We ran r²SCAN on monoclinic AgCuIn (#8) (ε_biax = +3% in the (001) plane) and found that its N(E) within ~0.4 eV of EF is 0.239 states/eV per atom and its average in-plane normal stress (+ tensile, − compressive) is 1.362 GPa. When trigonal Au₃Ag₄In₅ (#156) (ε_biax = +1% in the (0001) plane, all other strains zero) is calculated with PBE+D3(BJ), the N(E) within ~0.4 eV of EF is 0.349 states/eV per atom, the energy relative to the unstrained structure is 1.915 meV/atom and the average in-plane normal stress (+ tensile, − compressive) is 1.477 GPa. When orthorhombic PrLa₃Fe₅Sb₈ (#38) is calculated with GGA-PBE, the ΔEf is -0.49 eV atom⁻¹. When tetragonal PbTiO₃ (+1.6% axial strain in the [001] direction) is calculated with r²SCAN (remark: doubtful: it relaxed to a cell whose proportions differ from the given one's by over 8%), the energy relative to the unstrained structure is 0.034 meV/atom and the σ (uniaxial, tension positive) is 0.218 GPa. Experimentally, Cu2GeSe3 (Cc) has a volume of 21.48 Å³/atom (293 K, diffraction). When orthorhombic Cu₂GeSe₃ (#44) is calculated with GGA-PBEsol, the cell volume per atom is 21.3 Å3/atom. We ran HSE on rhombohedral GeSc₂Te₄ (#166) and found that its calculated smallest valence-to-conduction band gap at the same k-point is 1.533 eV. We ran AM05 on trigonal Li₃LaPAs (#156) and found that its effective mass of electrons is 0.25 m_0. When orthorhombic SnHf₂SiO₈ (#35) is calculated with SevenNet-0+D3(BJ) (machine-learned potential), the VRH shear modulus G is 103.3 GPa, the E_Hill is 268.7 GPa, the Poisson's ratio (Voigt–Reuss–Hill average) is 0.300, the longitudinal sound speed in the polycrystalline material is 6.831 km s⁻¹, the transverse sound velocity vt of the polycrystalline aggregate is 3.650 km s⁻¹ and the θD from elastic constants is 541.4 K. We ran GGA-PBEsol on orthorhombic Ge₃Si₃C₂ (#25) (ε_biax = +2.4% in the (001) plane) and found that its longest Ge–X distance (X = first-shell neighbor) is 2.398 Å and its strain perpendicular to the (001) plane is -2.201 %. When Ti3Nb3Al2C4 (P-3m1) (+2% biaxial strain in the (0001) plane) is calculated with GGA-PBEsol, the N(E) within ~0.4 eV of EF is 0.322 states/eV per atom, the energy relative to the unstrained structure is 10.74 meV/atom and the average in-plane normal stress (+ tensile, − compressive) is 6.489 GPa. When In4Ga2P3As3 (Cm) is calculated with GGA-PBEsol, the minimum distance from In to its nearest neighbors is 2.530 Å and the longest In–X distance (X = first-shell neighbor) is 2.617 Å. When rhombohedral Li₂NbAsO₆ (#148) is calculated with HSE06@PBE, the calculated bandgap is 4.08 eV.